Computed values

formula & space group & system & functional & volume [Å³ per atom] & lab value \\
\hline
SnIn2GeTe4 & P2/m & - & HISS+SOC & 29.4 & - \\
chalcopyrite zinc tin arsenide & - & (001) plane strained biaxially by -0.5% & optPBE-vdW & 26.6 & unstrained ZnSnAs2 (I-42d): volume = 25.04 Å³/atom (diffraction) \\
H-phase AlTi2N & - & uniaxially strained by -2% along [1-100] & MACE-MPA-0 (machine-learned potential) & 13.0 & - \\
CuAgCaSi2 & I-4m2 & external pressure of 3 GPa & HISS & 17.2 & - \\